HgMg2SeTe2(1 0 0) surface in Imm2, no. 44 (4.5 Å thick film) was studied in HSE06@PBE, where its ionization potential equals 5.99 eV.

The (100) surface of Si3C2Ge in Imm2 (4.7 Å film) was studied in SevenNet-l3i5 (machine-learned potential), where its E_surf equals 1.18 J/m2.

Within PBE, a neutral Sn-on-Hf antisite in HfSnO4 in Cmmm (24-atom cell) is found to have an average displacement of first-nearest-neighbor atoms away from the defect site of 0.001 Å and a largest host-atom relaxation distance of 0.012 Å.

Within MACE-MPA-0 (machine-learned potential), WGeSi in P4/mmm, no. 123 is found to have a bulk modulus K of 215 GPa.

Li12Cl9I2Br in C2/m, no. 12 was studied in LAK (remark: doubtful: it includes the strain energy of another functional's geometry), where its formation energy equals -1.95 eV/atom.

Within PBE, the (11-20) surface of GaAlAsSb in P3m1 (8.5 Å film) is found to have an E_surf of 0.41 J/m2.

zinc-blende GaP(1 1 0) surface (9.7 Å thick film) was studied in r2SCAN, where its CBM depth below vacuum equals 4.31 eV. When the (110) surface of GaP (F-43m) is measured, the electron affinity is 3.74 eV ((110) face, photoemission ionisation energy less the band gap).

Ga2NP in P3m1, no. 156 was studied in r2SCAN+SOC, where its mean density of states in a window of roughly ±0.4 eV centred on EF equals 0.061 states/eV per atom.

B2AsSb(11-20) surface in R3m, no. 160 (3.5 Å thick film) was studied in r2SCAN, where its CBM depth below vacuum equals 4.04 eV.

An As_S center (site 1 of 2) in a sheet of Hf3S5Se (doped with 20% arsenic) was studied in PBE (remark: doubtful), where its workfunction equals 6.16 eV.

A neutral V_Te center (next to 3 Sc) in a sheet of BiSc3Se2Te3S (cell size N_atoms = 20) was studied in PBE, where its thickness d from the bottommost to the topmost atom equals 6.927 Å, its average displacement of first-nearest-neighbor atoms away from the defect site equals 0.271 Å and its largest host-atom relaxation distance equals 0.286 Å.

Within r2SCAN, the (111) surface of Fe3Ge in Pm-3m (10.5 Å film) is found to have a workfunction of 4.70 eV.

Within SCAN, V6BiSb3 in R3m, no. 160 is found to have a calculated energy band gap of 0.00 eV.

YSc2N3 in C2/m was studied in PBE, where its formation energy equals -1.78 eV/atom.

Nb4InC3 in P63/mmc was studied in MACE-MPA-0 (machine-learned potential), where its bulk modulus K equals 226 GPa.

Within LDA, SnGeSe2S2 in P2/m, no. 10 is found to have an average volume per atom of 22.1 Å^3/atom.

Cu3Sn(0001) surface in P63/mmc, no. 194 (4.2 Å thick film) was studied in r2SCAN, where its E_surf equals 1.03 J/m2.

An As_S center (site 3 of 3) in WMo3S3Se5 in P3m1, no. 156 (1 out of 9) was studied in vdW-DF-C09 (remark: doubtful: it includes the strain energy of another functional's geometry), where its ΔE_sub equals 2.02 eV.

Within PBE, a neutral V_In center in InGaAlP3 in P3m1, no. 156 (24-atom host supercell, chemical potentials taken from the elemental phases) (remark: doubtful: it includes the strain energy of another functional's geometry) is found to have a defect formation energy of 3.21 eV.

Within HSEsol, Al4P2AsSb in R3m, no. 160 is found to have a calculated direct band gap of 1.360 eV.

Within PBE, InGaPAs in Cm is found to have a unit cell dimension a of 13.69 Å, a unit-cell edge length b of 4.126 Å, a c lattice constant of 7.181 Å and a β (conventional cell) of 99.81 deg.

TiNiCd in P-62m, no. 189 was studied in PBEsol, where its mean density of states in a window of roughly ±0.4 eV centred on EF equals 0.944 states/eV per atom.

Within HSE06@PBE, ferroelectric orthorhombic HfO2(0 1 0) surface (10.1 Å thick film) is found to have an ionization potential of 8.24 eV.

Within PBEsol, the (100) surface of MgZn3O4 in Imm2 (3.5 Å film) is found to have an ionization potential of 5.51 eV.